- Lu2Fe2Ga11 (I4/mmm): DFT-r2SCAN volumetric mass density 8.16 g/cc, E_hull (compound itself excluded from the hull) 95 meV/atom, cohesive energy Ec 3.52 eV/atom, Fermi-level density of states 0.41 per eV per atom
- TlEuSe2 (R-3m): r²SCAN+rVV10 calculated band gap Eg 0.00 eV
- Rb2Lu2TeS3 (R3m): r²SCAN+rVV10 formation enthalpy -1.96 eV/atom
- LiMoAs2O7 (C2): DFT-r2SCAN net magnetic moment μ 0.00 μ_B/atom
- CaMgZnN2 (P3m1): evGW0 from r²SCAN smallest direct gap from eigenvalue self-consistent GW0 2.73 eV [experimental value: CaMgZnN2 (alloy, P-3m1): band gap = 2.45 eV (300 K, band-to-band photoluminescence peak)]
- mercuric tungstate (HgWO4) (C2/c): DD-r²SCANH with spin-orbit coupling calculated band gap Eg 4.43 eV
- CsYCd3Te5 (R3m): DFT-r2SCAN volumetric mass density 5.34 g/cc, E_hull (compound itself excluded from the hull) 23 meV/atom, cohesive energy Ec 2.93 eV/atom
- NaThFeH5 (Imm2): DFT-r2SCAN net magnetic moment μ 0.00 μ_B/atom
- RbLiCd3S4 (R3m): DFT-r2SCAN net magnetic moment μ 0.00 μ_B/atom
- hcp elemental ruthenium (P63/mmc), (10-10) surface plane: DFT-r2SCAN specific surface energy 3.19 J m⁻²
- dwornikite (NiSO4·H2O): a test of r²SCAN+U's magnetic order (no splitting calculated) mean AM spin splitting at the HSE06 level 0.000 eV
- La3MgBi5 (P63/mcm): r²SCAN+rVV10 volumetric mass density 9.06 g/cc, E_hull (compound itself excluded from the hull) 44 meV/atom, cohesive energy Ec 3.92 eV/atom, Fermi-level density of states 0.58 per eV per atom
- vanadium antimonate (VSbO4) (P21/m): r²SCAN+rVV10 E_hull (compound itself excluded from the hull) 48 meV/atom
- Cs2MoO2F4 (Imm2): r²SCAN+rVV10 volume 20.2 Å³/atom
- HgSnF8 (C2/m): optB86b-vdW volumetric mass density 4.61 g/cc, E_hull (compound itself excluded from the hull) 38 meV/atom
- CsLiCdTe2 (I-4m2): r²SCAN+rVV10 formation enthalpy -1.07 eV/atom